Simulation summary

| Compound | Symmetry | Method | Remark | Theoretical energy band gap [eV] | lab value |
|---|---|---|---|---|---|
| RbCeMnTe3 | No. 63 | DFT-HSE06 | - | 2.4 | - |
| FeClF6 | No. 4 | r2SCAN+U+rVV10 | - | 3.6 | - |
| C16H14MnN3O4 | No. 2 | DFT-HSE06 | - | 3.4 | - |
| Ta2VTe6 | C2/m | DFT-HSE06 | - | 0.0 | - |
| GaSiTe3 | No. 162 | DFT-HSE06 | - | 0.6 | - |
| SiTe2 | No. 14 | DFT-HSE06 | - | 1.4 | - |
| BaAu2F8 | No. 82 | GW (G0W0 from r2SCAN) | - | 6.8 | - |
| Na2Li2PaS4 | C2/m | DFT-r2SCAN | - | 0.8 | - |
| YVSe2S2 | No. 2 | DFT-HSE06 | - | 1.7 | - |
| Tb3ReO7 | No. 38 | DFT-HSE06 | 4f levels left out | 1.7 | - |
| C9H15NO4 | P-1 | DFT-HSE06 | - | 5.1 | - |
| Ac2ScInO6 | P21/c | DFT-HSE06 | - | 5.5 | - |
| Al3AsSe3 | No. 8 | DFT-HSE06 | - | 2.0 | - |
| C19H13BrO3S | P-1 | DFT-HSE06 | - | 3.5 | - |
| C13H10N2O2 | P-1 | DFT-HSE06 | - | 4.0 | - |
| BaLaAlSe4 | No. 11 | DFT-HSE06 | - | 2.0 | - |
| NaBaMoN3 | C2/c | DFT-r2SCAN | - | 1.5 | - |
| Cd(CH4N2S)2(SCN)2·2H2O | No. 2 | DFT-HSE06 | - | 4.7 | - |
| RbBiGeS4 | P21/c | DFT-HSE06 | - | 2.6 | RbBiGeS4 (monoclinic): band gap = 2.23 eV |
| FeInO | No. 123 | r2SCAN+rVV10 | - | 0.0 | - |
| CsHg2InCl4 | No. 1 | DFT-HSE06 | - | 2.8 | - |
| ordered Sc3SbTe1.5Se0.5 | No. 12 | DFT-HSE06 | - | 0.0 | - |
| SiAs4Se8 | No. 216 | GW (G0W0 from r2SCAN) | - | 1.1 | - |
| Sb3TeSe3 | I-43m | DFT-HSE06 | - | 0.0 | - |
| ordered Na1.5Li0.5MoO3 | No. 2 | DFT-HSE06 | - | 1.9 | - |
| ZnCoFe4O8 | R3m | DFT-HSE06 | - | 2.1 | ZnCoFe4O8 (alloy, Fd-3m): band gap = 1.31 eV (diffuse reflectance) |
| YAlTe3 | No. 40 | DFT-HSE06 | - | 1.6 | - |
| ErLuAg2O4 | P-3m1 | DFT-HSE06 | 4f levels left out | 3.6 | - |
| Ca2SnBi2 | P63/mmc | DFT-HSE06 | - | 0.0 | - |
| δ-NiIn | Pm-3m | DFT-r2SCAN | - | 0.0 | - |
| AmWO4 | No. 15 | r2SCAN+U | - | 0.0 | - |
| Na2TlAg3Cl6 | No. 12 | DFT-HSE06 | - | 3.5 | - |